Calculated properties

RhCo7 [Fm-3m] was studied in GGA-PBEsol, where its average volume per atom equals 11 Å^3/atom.
Within TM, PtB [P4/nmm] is found to have an average volume per atom of 11 Å^3/atom. In the lab, PtB (P63/mmc) shows a volume of 9.91 Å³/atom (diffraction).